## orthorhombic Sr2Bi2O5 (Pnma)
vdW-DF3-opt2 results
lattice constant a: 14.303 Å
b-axis lattice constant: 6.192 Å
cell parameter along the c axis: 7.644 Å
experiment: a = 14.293, b = 6.172, c = 7.651 Å (XRD, on the paper's own axes)